Calculated properties

Q: What does HSE06 give for AlGa3PSb3(11-20) surface (P3m1, No. 156) (4.2-Å-thick slab)?
A: The calculated band gap is 2.13 eV.

Task: estimate the HSE06 result for 3C-silver(311) surface (15.9-Å-thick slab).
Answer: calculated band gap 0.00 eV
When bulk Ag (Fm-3m) is measured, the band gap is 0 eV (a metal, no gap).